First-principles data

When Sr2MnIn2O6 [I4/mmm] is calculated with PBE+U, the volume is 15 Å³/atom.
When BaEuCuSi3 [Fddd] is calculated with PBE+U, the volume is 24 Å³/atom.
We ran r2SCAN+rVV10 on monoclinic RuO4 [C2/c, no. 15] (remark: doubtful) and found that its hole mass (harmonic mean over directions) is 2.370 m_e.
When trigonal ZrSSe [P3m1, no. 156] (+2.4% [11-20] uniaxial strain) is calculated with PBE+D3(BJ), the lowest optical phonon at the zone centre (negative if imaginary) is 112.5 cm⁻¹.
When CSi7 [Amm2] is calculated with GGA-PBEsol (remark: without LO-TO splitting), the top optical phonon is 626 cm-1.
When triclinic Na8VO6 [P1, no. 1] is calculated with PBE+U, the volume is 15 Å³/atom.
When Fe2PdMn [P3m1] is calculated with PET-OMat-S (machine-learned potential) (remark: not the ground state), the shear modulus (Hill average) is 64.20 GPa, the Young's modulus (Hill average) is 157.8 GPa, the elastic constant C11 is 200.9 GPa, the elastic constant C12 is 59.71 GPa, the elastic constant C13 is 31.30 GPa and the elastic constant C33 is 227.9 GPa.
We ran PET-OMAD-S (machine-learned potential) on open-framework Si (Si24) [Cmcm] and found that its shear modulus (Hill average) is 43.35 GPa, its Young's modulus (Hill average) is 109.7 GPa, its energy relative to the diamond structure is 90.40 meV/atom, its Poisson's ratio (Hill average) is 0.265, its Vickers hardness (empirical estimate) is 6.546 GPa and its longitudinal speed of sound in a polycrystal is 7.921 km/s. Experimentally, Si (Fd-3m) has a shear modulus of 64 GPa (300 K), a Young's modulus of 161 GPa (polycrystal, polysilicon), a Vickers hardness of 12 GPa and a longitudinal speed of sound of 8.929 km/s (298 K, quasi-isotropic). Experimentally, Si (diamond, Fd-3m) has a Poisson's ratio of 0.22 (single crystal).
When orthorhombic NaCuInS3 [Imm2, no. 44] is calculated with GGA-PBE, the volume is 20 Å³/atom.
When antifluorite Li2S is calculated with GGA-PBEsol, the highest zone-centre vibration of the computed cell is 506.8 cm⁻¹.
When cubic Ba2TaTiO6 [Fm-3m, no. 225] is calculated with TPSS, the density of states within about 0.2 eV of the Fermi level is 0.235 states/eV per atom.
We ran GGA-PBE on cubic BaBr2 [Fm-3m, no. 225] (lattice parameters set to BaCl2 values) and found that its shear modulus (Hill average) is 11.11 GPa, its Young's modulus (Hill average) is 30.89 GPa, its elastic constant C11 is 70.22 GPa, its elastic constant C12 is 34.70 GPa and its elastic constant C44 is 8.04 GPa.
We ran PET-MAD-S 1.6 (machine-learned potential) on trigonal NbMoN2 [P-3m1, no. 164] and found that its volume is 10 Å³/atom.
When tetragonal PdNiGeSi [P4mm, no. 99] (+0.8% (100) biaxial strain) is calculated with PET-OMat-S (machine-learned potential), the energy relative to the unstrained cell is 0.669 meV/atom and the mean in-plane stress, positive in tension is 0.872 GPa.
We ran LDA on Co3NiGe4 [R3] (+1.6% biaxial strain in the (0001) plane) and found that its energy relative to the unstrained cell is 5.895 meV/atom and its mean in-plane stress, positive in tension is 4.858 GPa.
When tetragonal ordered Ga0.125Al0.875 [P4/mmm, no. 123] is calculated with GGA-PBE, the volume is 17 Å³/atom.
We ran GGA-PBE on tetragonal GeSb2Se4 [I-4m2, no. 119] and found that its volume is 27 Å³/atom.
When orthorhombic GaBN2 [Pmm2, no. 25] is calculated with LDA (remark: doubtful: it includes the strain energy of another functional's geometry), the energy of formation is -0.6 eV/atom.
We ran LDA on cubic YAu2Tl [Fm-3m, no. 225] and found that its density of states within about 0.2 eV of the Fermi level is 0.452 states/eV per atom and its mean Fermi velocity is 8.416 10⁵ m/s.
When monoclinic NbW2Mo [Pm, no. 6] (external pressure of 4 GPa) is calculated with GGA-PBE, the theoretical band gap is 0.0 eV.
We ran GGA-PBEsol on trigonal MgZn5STe5 [P3m1, no. 156] and found that its mean electron mass is 0.15 m_e.
When high quartz (SiO2) (-3.6% (11-20) biaxial strain) is calculated with GGA-PBEsol, the lattice constant a is 4.994 Å, the lattice constant c is 5.359 Å, the density is 2.497 g/cm³, the mean distance to the nearest neighbour is 1.602 Å, the shortest distance from O to its first shell of neighbours is 1.599 Å and the longest distance from O to its first shell of neighbours is 1.612 Å. In the lab, unstrained SiO2 (high quartz (hexagonal), P6222) shows a = 5.01, c = 5.47 Å (high-temperature form). In the lab, unstrained SiO2 (high quartz (hexagonal, called α in source), P6222) shows a density of 2.533 g/cm³ (high-temperature form).
We ran GW (G0W0@PBE) on A-type Y2O3 (strained +4.5% in shear between [11-20] and [0001]) and found that its theoretical smallest direct gap is 6.016 eV. As measured, unstrained Y2O3 (cubic, Ia-3) has a band gap of 5.6 eV.
When rhombohedral TiNbCo3Al3 [R-3m, no. 166] is calculated with r²SCAN, the volume is 13 Å³/atom.